First-principles data

compound & space group & method & mean plasma frequency in r2SCAN [eV] & observed \\
\hline
PdTe2 & P-3m1, No. 164 & r2SCAN, from the Fermi surface & 5.71 & plasma energy 4.5 eV (roughly, in the basal plane, at a low temperature, from the optical conductivity's spectral weight, on a single crystal) \\